Simulation summary

With LDA (VWN), we obtain for TaTiC2 in R-3m an average DOS within approximately ±0.2 eV of the Fermi level of 0.297 states/eV per atom and a Fermi velocity averaged over the Fermi surface of 6.676 10⁵ m/s.
With PET-OMAD-S (machine-learned potential), we obtain for VRuSi in F-43m a volume per atom of 15 Å3/atom.
Calculations on Mg3HgSe4 in P-43m with DFT-PBEsol yield a mh* (harmonic average over directions) of 0.351 mₑ, a Hill shear modulus of 14.66 GPa, a VRH-averaged elastic modulus E of 39.97 GPa, an elastic stiffness c11 of 59.49 GPa and an elastic stiffness c12 of 43.00 GPa.
With HSE06@PBE, we obtain for NaMgAs in P4/nmm (-1% biaxial strain in the (001) plane) a theoretical band gap Eg of 1.8 eV.
With DFT-PBEsol, we obtain for rock-salt LiCl a cell parameter a of 5.061 angstrom, a density ρ of 2.172 g/cm³ and a mean NN distance of 2.530 angstrom. Experimentally, it has a = 5.13 Å (rock-salt (B1), 298 K) and a density of 2.07 g/cm³ (rock-salt).
Calculations on Ta2WCN2 in P-6m2 with DFT-PBEsol yield a ΔEf of -0.8 eV/atom.
With DFT-PBEsol, we obtain for Zr2CN in P-6m2 a resistivity ρ at 300 K of 24 micro-ohm cm.
Calculations on SiSn in Imm2 with PET-OMAD-S (machine-learned potential) yield a volume per atom of 28 Å3/atom.
Calculations on CsN2 in I4/mmm with MACE-MPA-0 (machine-learned potential) yield a volume per atom of 28 Å3/atom.
With DFT-PBEsol, we obtain for TiN (uniaxial [111] strain of +2%) a 300 K lattice-scattering resistivity in the basal plane of 14.71 micro-ohm cm, a 300 K lattice-scattering resistivity along c of 15.59 micro-ohm cm, an electron-phonon interaction constant lambda of 0.689 and an electronic mean free path ℓ at room temperature of 4.145 nm. Experiment gives unstrained TiN (face-centred cubic, Fm-3m) a resistivity of 21.7 μΩ cm. Experiment gives unstrained TiN (fcc, Fm-3m) a resistivity of 21.7 μΩ cm (293 K).
With DFT-r2SCAN, we obtain for LaCu2 in P6/mmm a volume per atom of 21 Å3/atom. As measured, it has a volume of 20.76 Å³/atom (diffraction).
With DFT (LDA), we obtain for Lu2VAsO8 in I-4m2 a mh* (harmonic average over directions) of 6.377 mₑ, a highest Γ-point phonon frequency of the simulation cell of 905.5 cm^-1 and a formation energy referenced to the I41/amd phases of LuVO4 and LuAsO4 of 0.437 meV atom⁻¹.
Calculations on NbRuRhAl in P4mm with DFT-r2SCAN yield an average DOS within approximately ±0.2 eV of the Fermi level of 0.602 states/eV per atom and a Fermi velocity averaged over the Fermi surface of 4.303 10⁵ m/s.
Calculations on fluorite CdF2 in Fm-3m (under an applied pressure of 10 GPa) with GW (G₀W₀@PBE) yield a theoretical band gap Eg of 6.0 eV. In the lab, CdF2 (cubic fluorite, Fm-3m) at ambient pressure shows a band gap of 8.0 eV.
Calculations on B20 PtAl in P213 with PET-OMAD-S (machine-learned potential) yield a volume per atom of 14 Å3/atom.
With GW (G₀W₀@PBE), we obtain for GaAs (+3% biaxial strain parallel to (111)) (remark: doubtful: the step to a band edge, which was taken from another method's bands, may not hold here) a theoretical band gap Eg of 0.0 eV. Measurements on unstrained GaAs (F-43m) find a band gap of 1.42 eV (300 K, bulk).
Calculations on HfZr2CN2 in P-3m1 (at the lattice parameters of HfNb2CN2) with DFT-PBEsol yield an average DOS within approximately ±0.2 eV of the Fermi level of 0.264 states/eV per atom, a Drude ħω_p (rms average over x, y and z) of 7.447 eV, an intraband plasma energy for polarisation parallel to the basal plane of 7.585 eV, a Drude plasma frequency for light polarized along c of 7.161 eV, a (ρλ)_avg over directions of 8.473 10⁻¹⁶ Ω m² and a ρλ perpendicular to the c-axis of 8.184 10⁻¹⁶ Ω m².
Calculations on InGa2PAs2 in I-4m2 with DFT-PBEsol yield an elastic stiffness c33 of 105.4 GPa, an elastic stiffness c44 of 47.51 GPa, a Voigt-Reuss-Hill Poisson ratio ν_VRH of 0.267, a theoretical Vickers hardness (Hv, empirical model) of 5.710 GPa, an isotropic aggregate VP of 4.815 km s⁻¹ and a polycrystalline transverse sound velocity of 2.716 km s⁻¹.
Calculations on GaBP2 in P-4m2 (+1% biaxial strain parallel to (001)) with SevenNet-l3i5 (machine-learned potential) yield a volume per atom of 15 Å3/atom.
Calculations on PdTe2 in P-3m1 with DFT-PBEsol yield a cell parameter a of 4.040 angstrom, a cell length c of 5.075 angstrom, a density ρ of 8.371 g/cm³, a mean NN distance of 2.697 angstrom, a shortest Te–neighbor distance in the first coordination shell of 2.697 angstrom and a longest Te bond length in the first coordination shell of 2.697 angstrom. Measurements on it find a = 4.035, c = 5.129 Å (Cd(OH)2 (C6) type, single crystal, X-ray diffraction) and a density of 8.3 g/cm³ (Cd(OH)2 (C6) type, single crystal, X-ray density).
With DFT-PBEsol, we obtain for wurtzite BP in P63mc (+3% uniaxial strain along [0001], other dimensions held) a theoretical lowest direct bandgap of 2.562 eV. Experiment gives BP (F-43m) a smallest direct gap of 4.25 eV (film, photo- and electroreflectance).
Calculations on hexagonal delafossite CuScO2 with DFT-PBEsol yield a volume per atom of 13 Å3/atom. In the lab, it shows a volume of 12.79 Å³/atom (250 K, diffraction).
With GW (G₀W₀@PBE), we obtain for cubic perovskite CsHgF3 a theoretical lowest direct bandgap of 4.847 eV.
With rev-vdW-DF2, we obtain for IrCuAl in F-43m a theoretical band gap Eg of 0.0 eV.
With DFT-r2SCAN, we obtain for MgSnP in P4/nmm a volume per atom of 23 Å3/atom.
Calculations on rock-salt LaSb in Fm-3m with SevenNet-l3i5 (machine-learned potential) yield a ΔEf of -1.3 eV/atom. When LaSb (Fm-3m) is measured, the formation enthalpy is -70.8 kcal/mol (NaCl type).
Calculations on WMoCuAl5 in P4/mmm with EAM (force field) (remark: without LO-TO splitting) yield a maximum zone-center phonon frequency (no LO-TO splitting) of 288 cm^-1.
Calculations on AlBP2 in R3m with DFT-PBEsol yield an elastic stiffness c33 of 282.6 GPa, an elastic stiffness c44 of 61.06 GPa, a Voigt-Reuss-Hill Poisson ratio ν_VRH of 0.227, a theoretical Vickers hardness (Hv, empirical model) of 10.90 GPa, an isotropic aggregate VP of 8.835 km s⁻¹ and a polycrystalline transverse sound velocity of 5.250 km s⁻¹.
Calculations on LiBeP in P4/nmm with DFT (LDA) yield a ΔEf of -0.6 eV/atom.
With DFT-PBEsol, we obtain for Li7Mg in P-6m2 a density ρ of 0.756 g/cm³, a mean NN distance of 3.024 angstrom, a cell parameter a of 6.065 angstrom, a cell length c of 5.022 angstrom, an average bond length from Mg to its 12 closest atoms of 3.046 angstrom and an average bond length from Li to its 12 closest atoms of 3.047 angstrom.
With DFT-PBE, we obtain for CrB-type NbB in Cmcm (uniaxial [010] strain of -0.5%) an average DOS within approximately ±0.2 eV of the Fermi level of 0.233 states/eV per atom and a Fermi velocity averaged over the Fermi surface of 5.884 10⁵ m/s.
Calculations on B2PSb in R3m (-1.5% uniaxial strain along [0001]) with PBEsol on HSE06 bands with spin–orbit coupling (remark: doubtful) yield a one-third of the trace of the hole mobility tensor at room temperature of 2313 cm²/Vs, a hole mobility along the stress direction at room temperature of 1015 cm²/Vs and an average hole mobility perpendicular to the stress at room temperature of 2962 cm²/Vs.